Formula; Space group; Case; Functional; Remark; Result; observed
trigonal Ga₃PAs₂; P3m1; (112̄0) surface, 3.9 Å thick; LDA; -; electron affinity 3.78 eV; -
w-BN; P6₃mc; -; non-SCC DFTB+LJ (tight binding); -; computed smallest direct gap 8.482 eV; BN (hexagonal (layered), P63/mmc): smallest direct gap = 6.42 eV (film, 300 K, photocurrent excitation spectroscopy)
hexagonal GeSb₄Te₇; P3̄m1; substitutional lead impurity at the antimony site (site 2 of 2), site fraction 1/12; rev-vdW-DF2; -; "lattice constant a 4.295 Å; lattice constant c 23.78 Å; mean distance from the doped site to its 6 nearest neighbours 3.209 Å; change in volume per atom 0.060 %"; -
alpha-cristobalite GaPO₄; -; -; HSE06; -; computed band gap 6.55 eV; GaPO4 (P3121): band gap = 7.1 eV
HfZr2N3; Immm; (010) surface, 4.5 Å film; LDA; doubtful: it includes the strain energy of another functional's geometry; surface energy 1.89 J/m²; -
tetragonal HfZrO₄; I4̄m2; -; GLLB-SC; -; computed smallest direct gap 7.409 eV; -
trigonal Cd₂SSe; P3m1; (112̄0) surface, 10.5 Å thick; LAK; -; electron affinity 4.02 eV; -
trigonal GeBi₂Sb₂Te₇; P3̄m1; neutral tellurium vacancy (next to 6 Bi), 36-site supercell, all Δμ = 0 relative to the elemental phases; rev-vdW-DF2; doubtful; formation energy 1.99 eV; -
orthorhombic HfSiC₂; Cmc2₁; substitutional bismuth impurity at the silicon site, (101̄0) biaxial strain ε∥ = +1.5% (ordered-cell indexing), 1 of 8 sublattice sites; RPBE; doubtful: it includes the strain energy of another functional's geometry; substitution energy 3.48 eV; -
NaBiS2; R-3m; (11-20) surface, 8.1 Å film; r2SCAN; -; "mean distance to the nearest neighbour 2.619 Å; distance between the film's outermost nuclei 6.052 Å; shortest distance between two atoms 2.559 Å"; -
Mg₂ZnO₃; -; (101̄0) thin film, ~10 Å thick ({211} of the parent cubic lattice); PBEsol; -; ionization energy 4.01 eV; -
MoReS2Te2; Imm2; neutral Mo vacancy, 24-atom cell; TPSS; -; density of states within about 0.4 eV of the Fermi level 0.434 states/eV per atom; -
hexagonal NiCu; P6̄m2; -; PBE; -; "lattice constant a 2.509 Å; lattice constant c 4.168 Å"; -
1T-TiSe2; P-3m1; neutral Ti interstitial, 27-atom cell; PBE+D3(BJ); -; largest shift of a host atom 0.079 Å; -
Li8HfO6; R-3; -; PBEsol; -; formation energy -2.31 eV per atom; -
MoPt2-type VNi₂; -; (010) surface, 5.3 Å thick; LDA; -; work function 4.44 eV; -
rhombohedral GeSe; R3m; two-dimensional structure, 2L; r2SCAN; doubtful; ionization energy 4.66 eV; GeSe (orthorhombic layered, Pnma): ionisation energy = 5.48 eV (XPS)
spinel Sn₃N₄; Fd3̄m; neutral tin vacancy (6-fold site), 28-atom host supercell; r2SCAN; -; net spin moment of the cell 4 μB; -
θ-Al₂O₃; -; (110) surface, 5.7 Å thick; PBE; -; ionization energy 7.13 eV; -
trigonal LuF₃; P3̄m1; (101̄0) surface, 16.5 Å thick; PBE+D3(BJ); -; surface energy 0.51 J/m²; -
L12-ordered Au₃Cu; -; (111) surface, 11.5 Å thick; EAM (force field); -; surface energy 1.27 J/m²; -
monoclinic HfTi₂; C2/m; (100) surface, 7.3 Å thick; PBEsol; -; work function 4.59 eV; -
trigonal CaMg₂Ni₃H₉; P3̄m1; -; revPBE; -; "density of states within about 0.4 eV of the Fermi level 0.141 states/eV per atom; energy of mixing from CaNiH3 and MgNiH3 in the R-3m structure 1.160 meV/atom"; -
Ba3N; P63/mcm; Ca substituting for Ba, 16.7% Ca; rSCAN; doubtful; density of states within about 0.4 eV of the Fermi level 0.772 states/eV per atom; -
rhombohedral WSTe; R3m; -; PBE+D3(BJ); -; "lattice constant a 3.327 Å; lattice constant c 19.31 Å; density 9.246 g/cm³; mean distance to the nearest neighbour 2.523 Å; mean spacing of the layers 6.437 Å"; -
orthorhombic SrBiO₂I; Cmcm; (100) surface, 8.8 Å thick; HSEsol; -; computed smallest direct gap 1.905 eV; -
tetragonal MoGeSi; I4mm; (110) surface, 11.6 Å thick; optB88-vdW; -; computed band gap 0.00 eV; -
orthorhombic CsCNS; Pnma; (100) surface, 12.3 Å thick; r2SCAN; -; computed band gap 4.86 eV; -
tetragonal Mg₂SSe; P4/mmm; -; r2SCAN; -; volume 19.0 Å³ per atom; -
orthorhombic MgZn₂Te₃; Pmm2; neutral zinc vacancy (site 2 of 3), 24-site supercell, all Δμ = 0 relative to the elemental phases; PBE+D3(BJ); doubtful: it includes the strain energy of another functional's geometry; formation energy 2.64 eV; -
byströmite (MgSb₂O₆); -; substitutional chlorine impurity at the oxygen site (site 1 of 2), site fraction 1/24; r2SCAN; -; "lattice constant a 4.749 Å; lattice constant c 9.414 Å; mean distance from the doped site to its 3 nearest neighbours 2.378 Å; change in volume per atom 5.125 %"; -
monoclinic Sc₃Ga₂N₅; C2/m; -; PBE; -; computed smallest direct gap 1.510 eV; -